Calculated properties

Calculations on alpha-SnTe with PBEsol yield a volume of 31.0 Å³/atom. In the lab, SnTe (Fm-3m) shows a volume of 31.11 Å³/atom (diffraction).
With r2SCAN+D3(BJ), we obtain for LuScSe2BrCl (Pmm2, #25) a volume of 27.0 Å³/atom.
Calculations on HfPb2O6 (P-31m) with MACE-MPA-0+D3(BJ) (machine-learned potential) yield a formation energy of -1.85 eV/atom.
Calculations on Mg2HfGeSe6 (R3) with PET-OMAD-S (machine-learned potential) yield a shear modulus (Hill average) of 22.72 GPa, a Young's modulus (Hill average) of 60.61 GPa, an elastic constant C11 of 98.05 GPa, an elastic constant C12 of 50.15 GPa, an elastic constant C13 of 42.17 GPa and an elastic constant C33 of 84.38 GPa.
With PBEsol, we obtain for V4SnB2Se (P-6m2) (on the lattice of V4SnC2Se) a density of states within about 0.2 eV of the Fermi level of 0.567 states/eV per atom.
With RS-DDH+SOC, we obtain for Mo2WN6 (C222, #21) a calculated band gap of 0.97 eV.
With PBEsol, we obtain for CrMn2Ni (P4/mmm, #123) (uniaxial strain ∥ [100]: +1.5%, transverse dimensions constant) (remark: doubtful; without LO-TO splitting) a highest zone-center phonon frequency of 291 cm-1.
Calculations on NaScOsH6 (F-43m, #216) with PBEsol+D3(BJ) yield a mean electron effective mass of 0.81 m_e.
Calculations on CsNO3 (R32, #155) with HSE06 yield a calculated smallest direct gap of 5.295 eV.
With r2SCAN+rVV10, we obtain for AlCo3Ge2 (P6/mmm, #191) (lattice fixed to that of SnCo3Ge2) a net magnetic moment of 0.08 μB/atom.
Calculations on LaAgNiZn (R3m) with LDA yield a volume of 19.0 Å³/atom.
Calculations on TaRu2Si (P4/mmm, #123) (lattice fixed to that of WRu2Si) with r2SCAN yield a density of states within about 0.2 eV of the Fermi level of 0.674 states/eV per atom, a mean Fermi velocity of 5.033 10⁵ m/s, a Drude plasma energy (mean over directions) of 6.579 eV, a Drude plasma energy (in the basal plane) of 7.459 eV, a Drude plasma energy (along c) of 4.310 eV and a resistivity times mean free path, ρλ (mean over directions) of 7.252 10⁻¹⁶ Ω m².
With rev-vdW-DF2, we obtain for SiTe (Fm-3m, #225) a volume of 24.6 Å³/atom.
Calculations on PbMgCd2TeSSe2 (P1, #1) with GW (G0W0@r2SCAN) yield a calculated band gap of 2.48 eV.
Calculations on TlSe-type In0.5Ga0.5Te (I4/mcm, #140) with vdW-DF3-opt1 (remark: without LO-TO splitting) yield a highest zone-center phonon frequency of 213 cm-1.
With r2SCAN, we obtain for BiAlF6 (R-3) (on the lattice of BiGaF6) a lowest optical phonon at the zone centre (negative if imaginary) of 110.4 cm⁻¹, a mean electronic relative permittivity of 2.347, a long-wavelength refractive index (mean over directions) of 1.532 and a birefringence (extraordinary less ordinary index) of 0.019.